ordered Sc₀.₅Al₀.₅N in P4/mmm, +2.4% biaxial strain in the (001) plane by DFT-LDA -> calculated E_gap 0.58 eV
Si3C2 in Cm, +0.8% biaxial strain in the (001) plane by PET-OMAD-S (machine-learned potential) -> lowest Γ-point phonon frequency excluding acoustic modes (imaginary reported as negative) 155.6 cm⁻¹
AlAs₂B₃P₂ in R3m by GGA-PBEsol -> heat of formation -0.08 eV per atom
ordered Al₀.₅Ga₀.₅ in Cm by PET-OMAD-S (machine-learned potential) -> volume 21.8 Å3/atom
BaMgSr₂ in Fm3̄m by PET-OMat-S (machine-learned potential) -> lowest Γ-point phonon frequency excluding acoustic modes (imaginary reported as negative) 82.82 cm⁻¹
Lu₂PRu in Amm2 by GGA-PBEsol -> bulk modulus B0 115 GPa
L12 Cu₃Pd in Pm3̄m, at 3 GPa by GGA-PBEsol -> volume 12.1 Å3/atom; vs lab value: Cu3Pd (Pm-3m) at ambient pressure: volume 12.56 Å³/atom (diffraction)
Ge₂TaW₂Zr in P4mm by LAK (remark: doubtful: it includes the strain energy of another functional's geometry) -> heat of formation -0.19 eV per atom